DFT results

hexagonal VS$_{2}$ (#194) (fixed NbS$_{2}$ cell) was studied in HSE06+D3(BJ), where its largest spin moment on one atom equals 1.170 μB.
Measurements on FeC2N2S2 (C2/m) find an ordered moment of 4.95 μB (for Fe, 10 K, neutron powder diffraction). triclinic FeC$_{2}$N$_{2}$S$_{2}$ (#2) was studied in vdW-DF-C09, where its largest spin moment on one atom equals 1.857 μB.